Computed values

Formula	Space group	Case	Theory	Cell volume per atom [Å3/atom]	lab value
AgYLiP2	Pmmm	under uniaxial strain of -1% in the [010] direction	vdW-DF-cx	17	-
cubic CdS	F-43m	-	PBE+D4	25	volume 24.81 Å³/atom (diffraction)
WSSe	R3m	-	GFN1-xTB (tight binding)	18	-
LaYO3	P3m1	-0.75% uniaxial strain along [0001]	DFT (PBEsol)	15	-
rutile IrO2	-	-	DFT (PBE)	11	volume 10.68 Å³/atom (diffraction)
Ti3Si	P42/n	-	DFT (r2SCAN)	16	-
AlAuTeSe	Pmm2	-	vdW-DF-C09	24	-
CsRbFCl	P4mm	+0.5% uniaxial strain along [110]	DFT (PBE)	36	-
LiWO2	R-3m	-	PET-OMAD-S (machine-learned potential)	9	-
cubic CdF2	-	pressure: 8 GPa	PBE+D3	13	CdF2 (Fm-3m) at ambient pressure: volume 13.03 Å³/atom (diffraction)
ordered ZnGa1.5Al0.5O4	R-3m	-	DFT (PBEsol)	10	-
Ca3SbN	Pm-3m	-	PET-OMat-S (machine-learned potential)	23	volume 22.87 Å³/atom (diffraction)
Nb2TaC3	Immm	(001) in-plane biaxial strain of -2%	PW91	11	-
Pt3ZrSi3Ge	Pm	(001) in-plane biaxial strain of +2%	PET-OMAD-S (machine-learned potential)	16	-
PtZrSi	Pnma	-	DFT (r2SCAN)	16	volume 16.17 Å³/atom (295 K, diffraction)
ScInO3	R3c	-	CHGNet 0.3.0 (machine-learned potential)	13	-
V2CuMn3O9	P3c1	-	PBE+U	11	-
PdCoK2F6	P4/mmm	-	DFT (PBEsol)	14	-
Cu	Fm-3m	-	GFN1-xTB (tight binding)	14	volume 11.58 Å³/atom (diffraction)
ordered W0.5Mo0.5N	Pmm2	(100) in-plane biaxial strain of -2%	MACE-MPA-0 (machine-learned potential)	10	-
ordered In0.4Ga0.2Al0.4P	Cm	(100) in-plane biaxial strain of +0.75%	DFT (PBEsol)	22	-
AlAuSe2	Pmn21	under uniaxial strain of +2.4% in the [100] direction	PET-OMat-S+D3(BJ) (machine-learned potential)	23	-
rocksalt NbC	Fm-3m	-	vdW-DF-cx	11	volume 11.16 Å³/atom (diffraction)
VBi2TaO10	Amm2	-	DFT (PBEsol)	17	-